Simulation summary

When TiCo2Al (Fm-3m) is measured, the saturation moment per atom is 0.185 μB. According to AM05, Heusler TiCo$_{2}$Al has a net magnetic moment μ of 0.2 μB/atom. At the PET-MAD-S 1.6 (machine-learned potential) level, K2Pt (Fm-3m) shows an E$_{f}$ of -0.1 eV/atom. According to HSE06, the BaAuSbSe$_{3}$ (010) surface (P2$_{1}$/m) (6.1 Å film) has a VBM depth below vacuum of 5.1 eV. According to PBEsol, the (010) surface of Sc3SbSe2 (C2/c) (17.6 Å film) has a theoretical band-gap energy of 0.0 eV.